At the DFT (r2SCAN) level, the (111) surface of Ti3W3Be4Si2 [Amm2] shows a surface energy of 3.14 J/m².
According to hybrid DFT (HSE06), Ce3ThO8 [Pm-3m] has a computed band gap of 3.30 eV.
At the DFT (r2SCAN) level, stillwellite-type BaBAsO5 shows a volume of 13.8 Å³ per atom. Experimentally, BaBAsO5 (P31) has a volume of 13.54 Å³/atom (diffraction).
According to DFT (r2SCAN), CaMg2Zr3N6 [R3m] has a shear modulus of 75 GPa and a Young's modulus of 196 GPa.
At the hybrid DFT (HSE06) level, CsGa(SO4)2 [P-3] shows a computed band gap of 7.15 eV.
At the r2SCAN+rVV10 level, caesium zirconate (Cs2ZrO3) [Cmce] shows a magnetic moment of 0.00 μB per atom.
According to r2SCAN, against HSE06's band edges, N on O's site in PbPtTeO6 [P-31c] has a defect's donor level, below the conduction-band bottom of 2.70 eV, a defect's deepest level, from the nearer band edge of 1.45 eV and a dopant acceptor level above the valence-band top of 1.73 eV.
According to DFT (r2SCAN), BaCu4Al [Cmmm] has a density of 6.59 g/cm³, an energy above competing phases of 112 meV/atom, a cohesive energy of 3.57 eV/atom and a states at Fermi level of 0.43 per eV per atom.
At the DFT (r2SCAN) level, NaMoSeS [P-1] shows a magnetic moment of 0.00 μB per atom.
At the optB86b-vdW level, Sn2SeS [Pmc21] shows a density of 5.60 g/cm³ and an energy above competing phases of 6 meV/atom.
According to DFT (r2SCAN), AcPt2As2 [Pnma] has a formation energy of -1.03 eV per atom.
At the hybrid DFT (HSE06) level, Ag3PSe4 [Pmn21] shows a computed band gap of 1.31 eV.
According to r2SCAN+rVV10, Zn3Be6SeS8 [Imm2] has a volume of 16.2 Å³ per atom.
At the DFT (r2SCAN) level, molybdenum mononitride (MoN) [Pnma] shows a formation energy of -0.52 eV per atom. Measurements on MoN (phase not stated) find a formation enthalpy of -17 kcal/mol.
At the DFT (r2SCAN) level, the (011) facet of Zn2PCl [Pna21] shows a surface energy of 0.33 J/m².
According to DFT (r2SCAN), Co4Sc3Cr2V3O16 [P1] has a shear modulus of 66 GPa and a Young's modulus of 177 GPa.
At the r2SCAN+rVV10 level, CsRbSiTe3 [P-1] shows a shear modulus of 5 GPa and a Young's modulus of 14 GPa.
According to DFT (r2SCAN), InAlF4 [Pnma] has a volume of 13.6 Å³ per atom.
At the DFT (r2SCAN) level, B18C5N17 [I-4] shows a formation energy of -1.02 eV per atom.
According to r2SCAN+U, barium indate (Ba2In2O5) [Ama2] has a volume of 17.1 Å³ per atom. Experimentally, Ba2In2O5 (Ima2) has a volume of 16.97 Å³/atom (diffraction).
According to DFT-PBEsol, WAl4Si2 [Cmcm] has a volume of 16.0 Å³ per atom.
According to hybrid DFT (HSE06), CuHg2Be2InTe6 [C2] has a computed least direct gap of 1.50 eV.
According to DFT (r2SCAN), Tl3Sc5O12 [Pm] has a magnetic moment of 0.00 μB per atom.
According to r2SCAN+rVV10, Cd6Zn(SH)S6Cl [Pm] has a formation energy of -0.79 eV per atom.
According to DFT (r2SCAN), TcSn16Ge8Si7 [P-4] has a shear modulus of 34 GPa and a Young's modulus of 85 GPa.
At the DFT (r2SCAN) level, GeAs2O5 [P21] shows a computed band gap of 4.11 eV.
At the DFT (r2SCAN) level, Nb2PtTe4 [C2/m] shows a density of 8.81 g/cm³, an energy above competing phases of 132 meV/atom, a cohesive energy of 4.38 eV/atom and a states at Fermi level of 0.48 per eV per atom.
At the DFT (r2SCAN) level, V4Rh16Zn19Ge [Pm] (remark: the magnetic order is undecided) shows a largest atomic moment of 0.29 μB, a magnetisation of 0.00 T, a size of the spin polarisation at Fermi level of 0.00 % and a lead of parallel spins over the best other order of -2 meV per magnetic atom.
According to RPBE, the (001) facet of Mg2TiRu2 [I4/mmm] (slab: large) has an adsorption energy of H by RPBE of -0.49 eV, an adsorption energy of CO by RPBE of -1.35 eV and an adsorption energy of H less that of CO by RPBE of 0.86 eV.
At the DFT (r2SCAN) level, a neutral O monovacancy in Pb2MgTeO6 [R3] (O-rich regime) shows a formation energy of 2.69 eV.
At the DFT (r2SCAN) level, Ta6Os [I4/mmm] shows a volume of 17.4 Å³ per atom.
At the MS2 level, Rb2Si4O9 [P-1] shows a volume of 16.7 Å³ per atom.